We ran vdW-DF2 on K₂TaBr₄I₂ [I4/mmm] and found that its density of states within about 0.4 eV of the Fermi level is 0.745 states/eV per atom.
When a 2D sheet of TiMnSe₄ (titanium manganese selenide) [C2/m] (2 monolayers) is calculated with vdW-DF, the density of states within about 0.2 eV of the Fermi level is 0.335 states/eV per atom, the spin polarisation near the Fermi level is 17.83 % and the largest spin moment on one atom is 2.935 μB.
When the point defect Ag_Ni (site 3 of 3) in Pt₆Ni₅Si (platinum nickel silicide) [C2/m] (sublattice concentration 1/15) is calculated with r2SCAN, the spin polarisation near the Fermi level is -54.78 % and the largest spin moment on one atom is 1.054 μB.
We ran HSE06 on PbHfO₃ (lead hafnium oxide) [C2/m] and found that its calculated band gap is 3.2 eV. Experimentally, PbHfO3 (perovskite, Pbam) has a band gap of 3.4 eV (optical measurement).
When the (110) surface of AgCuSn [F-43m] (4.3 Å film) is calculated with HSE12s, the work function is 4.2 eV.
We ran LDA on the point defect Si_Hf⁰ in HfCoSi (hafnium cobalt silicide) [Pnma] (24-atom host supercell, chemical potentials taken from the elemental phases) (remark: doubtful: it includes the strain energy of another functional's geometry) and found that its defect formation energy is 3.1 eV.
When a (100)-oriented surface of CaRu₂GeAs [I4mm] (film thickness 4.2 Å) is calculated with vdW-DF3-opt2 (remark: doubtful: it includes the strain energy of another functional's geometry), the surface energy is 1.7 J/m2.
When a (010)-oriented surface of La₆GeSe₅ [C2/m] (film thickness 6.4 Å) is calculated with HSE06 (remark: doubtful: it includes the strain energy of another functional's geometry), the surface energy is 0.8 J/m2.
We ran r2SCAN on HfScNbB₆ (hafnium scandium niobium boride) [P6̄m2] and found that its transverse speed of sound in a polycrystal is 5.821 km/s and its elastic Debye temperature is 893.8 K.
When CaPtP (calcium platinum phosphide) [P6̄m2] is calculated with vdW-DF, the density of states within about 0.2 eV of the Fermi level is 0.406 states/eV per atom and the mean Fermi velocity is 6.800 10⁵ m/s.
We ran HSE06 on the (111) surface of L12 TaRh3 [Pm-3m] (13.3 Å film) (remark: doubtful: it includes the strain energy of another functional's geometry) and found that its surface energy is 2.7 J/m2.
When BaWO₄ (barium tungsten oxide) [C2/c] is calculated with BLYP, the calculated widest gap near the Fermi level is 4.834 eV and the calculated gap between filled and empty levels is 4.834 eV.
When a (001)-oriented surface of Sc₅TiIn₆ intermetallic [Immm] (film thickness 6.6 Å) is calculated with r2SCAN, the calculated band gap is 0.0 eV.
When the point defect V_Cs⁰ (10-fold site) in Cs₃CdBr₅ (cesium cadmium bromide) [I4/mcm] (36-atom host supercell, chemical potentials taken from the elemental phases) is calculated with PET-OMat-S (machine-learned potential), the defect formation energy is 3.7 eV.
We ran PBEsol on RuCo₂Ni intermetallic [P6̄m2] and found that its bulk modulus is 254 GPa.
We ran rVV10 on a sheet of CaMgSbI [R-3m] (1 layer) and found that its ionization energy is 5.2 eV.